DFT results

Within an estimate of Eu²⁺'s light (r²SCAN+U ΔSCF and a learned potential's force constants), perovskite potassium trifluoromagnesate (Pm-3m) is found to have an estimated width of Eu²⁺'s emission band at 300 K of 137 meV.
Within VASP (PBEsol), WS2, doped with 10^18.7 cm⁻³ Nb, grown at 900 °C with anion share 0.65 (remark: an upper limit) is found to have a log10 of the compensating charge per cm³ of 12.
Within HSE (25% exact exchange in Si, 33% in Ge) defect energies with mass action, silicon alloyed with 45% germanium and grown at 600 °C with 10^20 gallium atoms per cubic centimeter (remark: in holes, at the solubility limit) is found to have a log10 of the doping limit per cm³ of 19.62.
Within r²SCAN, Nb3Os2CuSn3 intermetallic (Cc) is found to have a volume of 19.6 Å³ per atom.
NaSr8N4I5 (P-3m1) was studied in r²SCAN+rVV10, where its energy of formation equals -1.35 eV per atom.
aluminum oxide bromide (Pmmn) was studied in DD-r²SCANH with spin-orbit coupling, where its calculated band gap equals 7.03 eV.
A (001) slab of BaBiO2I (P4/nmm) was studied in HSE06, with the vacuum from r²SCAN+rVV10, where its ionisation energy by HSE06 equals 7.22 eV and its electron affinity by HSE06 equals 5.12 eV.
Within r²SCAN, PrFe2Si2 (praseodymium iron silicide) (I4/mmm) (remark: 4f levels left out) is found to have a calculated band gap of 0.00 eV.
Within VASP (PBEsol with hybrid band edges), GaAs–17% AlAs solid solution with 10^19.75 cm⁻³ Be doping, grown at 900 °C (anion share 0.7) is found to have a log10 of the solubility per cm³ of 20.41 and a supersaturation of -0.210 eV.
Within GGA-PBE, a (100) slab of BaPt intermetallic (Fm-3m) is found to have an ionization potential of 4.11 eV.
Within r²SCAN, KCuSc2Te4 (potassium copper scandium telluride) (P2/m) is found to have an energy of formation of -1.20 eV per atom.
Cs2NaCaF5 (Pmmm) was studied in r²SCAN, where its calculated least direct gap equals 5.89 eV.